Crystal	Space group	System	measured	Method	Remark	Maximum zone-center phonon frequency (no LO-TO splitting) [cm^-1]
ZrGeTe	P4/nmm	-1.2% axial strain in the [001] direction	-	r²SCAN+rVV10	without LO-TO splitting	244
ordered Sn$_{0.5}$Si$_{0.5}$O$_{2}$	Cmmm	under biaxial strain of +1.5% in the (001) plane, other dimensions fixed	-	PBEsol	without LO-TO splitting	786
Al$_{3}$B$_{3}$N$_{5}$P	Cm	-	-	PET-MAD-S 1.6 (machine-learned potential)	without LO-TO splitting	1227
ε-iron monosilicide	-	under 8 GPa pressure	FeSi (cubic B20, P213) at ambient pressure: highest zone-centre phonon = 436 cm⁻¹ (Raman scattering)	LDA	without LO-TO splitting	509
β-cristobalite silicon dioxide	Fd$\bar{3}$m	+1.2% axial strain in the [111] direction	unstrained SiO2 (P42/mnm): highest zone-centre phonon = 966.2 cm⁻¹ (Raman)	LDA	without LO-TO splitting	1176
Ge$_{5}$Si	P3m1	-	-	Tersoff (force field)	without LO-TO splitting	425
ordered Si$_{0.5}$Ge$_{0.5}$	P$\bar{3}$m1	-	Si0.5Ge0.5 (diamond-type random alloy, Fd-3m): highest zone-centre phonon = 490 cm⁻¹ (film, 300 K, Raman scattering)	GFN1-xTB (tight binding)	without LO-TO splitting	436
Ag$_{2}$Hg	P6/mmm	in the unit cell of Ag$_{2}$Bi	-	MACE-MPA-0 (machine-learned potential)	without LO-TO splitting	123